Within r2SCAN, 4H-germanium is found to have an a of 4.004 Å, a lattice parameter c of 13.14 Å, a D<sub>calc</sub> of 5.289 g cm⁻³, an average nearest-neighbor distance of 2.452 Å, a minimum first-shell distance around Ge of 2.450 Å and a maximum distance from Ge to its first-shell neighbors of 2.474 Å. In the lab, it shows a = 3.99, c = 13.107 Å (4-layer polytype, powder X-ray diffraction refinement). In the lab, Ge (diamond cubic, Fd-3m) shows a density of 5.36 g/cm³.
Within r2SCAN, Ti<sub>6</sub>O [P-31m] (ε_[11-20] = +2%, uniaxial) is found to have an a of 5.096 Å, a lattice parameter c of 4.712 Å, a D<sub>calc</sub> of 4.685 g cm⁻³, an average nearest-neighbor distance of 2.090 Å, a minimum first-shell distance around Ti of 2.081 Å and a maximum distance from Ti to its first-shell neighbors of 2.111 Å. As measured, unstrained Ti6O (P-31m) has a = 5.13, c = 4.74 Å (diffraction).
ordered CuBS<sub>0.5</sub>TeSe<sub>0.5</sub> [C2] was studied in r2SCAN, where its a equals 11.21 Å, its cell length b equals 5.599 Å, its lattice parameter c equals 5.279 Å, its D<sub>calc</sub> equals 5.807 g cm⁻³, its average nearest-neighbor distance equals 2.143 Å and its lattice angle β of the conventional cell equals 117.3 °.
ordered BaSe<sub>0.5</sub>Te<sub>0.5</sub> [R-3m] was studied in r2SCAN, where its a equals 4.840 Å, its lattice parameter c equals 23.80 Å, its D<sub>calc</sub> equals 4.966 g cm⁻³, its average nearest-neighbor distance equals 3.394 Å and its mean separation ⟨d⟩ between barium and its 6 closest neighbors equals 3.428 Å.
Ta<sub>2</sub>Mo [P-3m1] was studied in PBEsol, where its a equals 4.568 Å, its lattice parameter c equals 5.559 Å, its D<sub>calc</sub> equals 15.14 g cm⁻³ and its average nearest-neighbor distance equals 2.767 Å.
Within HSE06, Cu<sub>2</sub>ZnBr<sub>4</sub> [P-42m] (at a pressure of 3 GPa) is found to have an a of 5.546 Å, a lattice parameter c of 5.431 Å, a D<sub>calc</sub> of 5.090 g cm⁻³, an average nearest-neighbor distance of 2.415 Å, a minimum first-shell distance around Br of 2.410 Å and a maximum distance from Br to its first-shell neighbors of 2.430 Å.
Within HSE06, LaNbO<sub>4</sub> (lanthanum orthoniobate) [I4<sub>1</sub>/amd] is found to have an a of 7.582 Å, a lattice parameter c of 6.857 Å, a D<sub>calc</sub> of 4.984 g cm⁻³, an average nearest-neighbor distance of 1.940 Å and a mean separation ⟨d⟩ between niobium and its 4 closest neighbors of 1.837 Å. When LaNbO4 (monoclinic, C2/c) is measured, the density is 5.906 g/cm³ (powder, X-ray density, XRD unit cell).
In2AsBi [I-42d] was studied in r2SCAN, where its a equals 6.442 Å, its lattice parameter c equals 12.77 Å, its D<sub>calc</sub> equals 6.435 g cm⁻³, its average nearest-neighbor distance equals 2.728 Å and its mean separation ⟨d⟩ between arsenic and its 4 closest neighbors equals 2.669 Å.
CsYLuF<sub>7</sub> [Amm2] was studied in r2SCAN, where its a equals 4.350 Å, its cell length b equals 6.935 Å, its lattice parameter c equals 11.46 Å, its D<sub>calc</sub> equals 5.088 g cm⁻³ and its average nearest-neighbor distance equals 2.278 Å.
Within r2SCAN, ScCuSe<sub>2</sub> [C2/m] is found to have an a of 14.29 Å, a cell length b of 3.903 Å, a lattice parameter c of 6.725 Å, a D<sub>calc</sub> of 5.312 g cm⁻³, an average nearest-neighbor distance of 2.491 Å and a lattice angle β of the conventional cell of 117.4 °. When ScCuSe2 (trigonal, P-3) is measured, the density is 5.39 g/cm³ (X-ray).
fluorite-type PtSn<sub>2</sub> was studied in r2SCAN, where its a equals 6.477 Å, its D<sub>calc</sub> equals 10.57 g cm⁻³ and its average nearest-neighbor distance equals 2.804 Å. As measured, PtSn2 (Fm-3m) has a = 6.43 Å (fluorite type (C1), 298 K).
Within r2SCAN, GaAl4N2P3 [I-4m2] (+0.8% biaxial strain in the (001) plane) is found to have an a of 3.608 Å, a lattice parameter c of 24.36 Å, a D<sub>calc</sub> of 3.127 g cm⁻³, an average nearest-neighbor distance of 2.127 Å, a minimum first-shell distance around Ga of 2.298 Å and a maximum distance from Ga to its first-shell neighbors of 2.298 Å.
Within r2SCAN, GaB<sub>4</sub>P<sub>4</sub>Sb [I-4] is found to have an a of 7.647 Å, a lattice parameter c of 4.876 Å, a D<sub>calc</sub> of 4.177 g cm⁻³ and an average nearest-neighbor distance of 2.045 Å.
Within r2SCAN+D3(BJ), Mo<sub>3</sub>SnS<sub>7</sub>Te [P3m1] is found to have an a of 3.317 Å, a lattice parameter c of 24.97 Å, a D<sub>calc</sub> of 5.295 g cm⁻³ and an average nearest-neighbor distance of 2.477 Å.
AuSn2Bi [C2/m] was studied in r2SCAN, where its a equals 7.461 Å, its cell length b equals 4.276 Å, its lattice parameter c equals 7.160 Å, its D<sub>calc</sub> equals 9.963 g cm⁻³, its average nearest-neighbor distance equals 2.922 Å and its mean separation ⟨d⟩ between bismuth and its 6 closest neighbors equals 3.158 Å.
YN (yttrium(III) nitride) [P6<sub>3</sub>/mmc] was studied in r2SCAN, where its a equals 4.019 Å, its lattice parameter c equals 4.904 Å, its D<sub>calc</sub> equals 4.982 g cm⁻³ and its average nearest-neighbor distance equals 2.320 Å. When YN (cubic, Fm-3m) is measured, the density is 5.9 g/cm³ (theoretical (fully dense) density).
Within HSE06+D3, Se2S [C2] is found to have an a of 7.824 Å, a cell length b of 4.765 Å, a lattice parameter c of 4.714 Å, a D<sub>calc</sub> of 3.591 g cm⁻³, an average nearest-neighbor distance of 2.201 Å and a lattice angle β of the conventional cell of 90.29 °.
BaIrRhB<sub>2</sub> [I-4m2] was studied in r2SCAN, where its a equals 3.923 Å, its lattice parameter c equals 11.45 Å, its D<sub>calc</sub> equals 8.554 g cm⁻³ and its average nearest-neighbor distance equals 2.379 Å.
LaNiO<sub>4</sub> [P-1] was studied in PBEsol, where its a equals 3.905 Å, its cell length b equals 3.941 Å, its lattice parameter c equals 5.828 Å, its D<sub>calc</sub> equals 5.668 g cm⁻³, its average nearest-neighbor distance equals 1.776 Å and its minimum first-shell distance around La equals 2.415 Å.
Within r2SCAN, Y<sub>2</sub>ScCu<sub>3</sub>O<sub>6</sub> [C2/m] is found to have an a of 5.934 Å, a cell length b of 10.28 Å, a lattice parameter c of 6.005 Å, a D<sub>calc</sub> of 4.893 g cm⁻³, an average nearest-neighbor distance of 1.916 Å and a lattice angle β of the conventional cell of 109.2 °.
CuAgAl<sub>2</sub>C<sub>2</sub>O<sub>2</sub>Cl<sub>8</sub> [P1] (ε_[010] = -1.5%, uniaxial) was studied in r2SCAN+D3(BJ), where its a equals 6.921 Å, its cell length b equals 6.872 Å, its lattice parameter c equals 8.516 Å, its D<sub>calc</sub> equals 2.497 g cm⁻³, its average nearest-neighbor distance equals 1.862 Å and its minimum first-shell distance around O equals 1.124 Å.
Within r2SCAN, InGaZnO4 [R3m] (+1.5% uniaxial strain along [1-100]) is found to have an a of 3.343 Å, a lattice parameter c of 25.65 Å, a D<sub>calc</sub> of 6.367 g cm⁻³, an average nearest-neighbor distance of 1.981 Å, a minimum first-shell distance around O of 1.918 Å and a maximum distance from O to its first-shell neighbors of 2.209 Å. Experiment gives InGaZnO4 (R-3m) a density of 6.1 g/cm³ (single crystal, epitaxial film, X-ray reflectivity).
Within HSE06+D3, SiSe<sub>2</sub> (silicon(IV) selenide) [Ibam] is found to have an a of 5.890 Å, a cell length b of 10.43 Å, a lattice parameter c of 5.853 Å, a D<sub>calc</sub> of 3.436 g cm⁻³, an average nearest-neighbor distance of 2.275 Å and a minimum first-shell distance around Se of 2.275 Å. When SiSe2 (Ibam) is measured, a = 5.998 Å (structure determination, on the paper's own axes) and the density is 3.65 g/cm³.
Within r2SCAN, LaAgMo2O8 [I-4] (at 5 GPa) is found to have an a of 5.291 Å, a lattice parameter c of 11.31 Å, a D<sub>calc</sub> of 5.941 g cm⁻³, an average nearest-neighbor distance of 1.888 Å, a minimum first-shell distance around Ag of 2.467 Å and a maximum distance from Ag to its first-shell neighbors of 2.529 Å.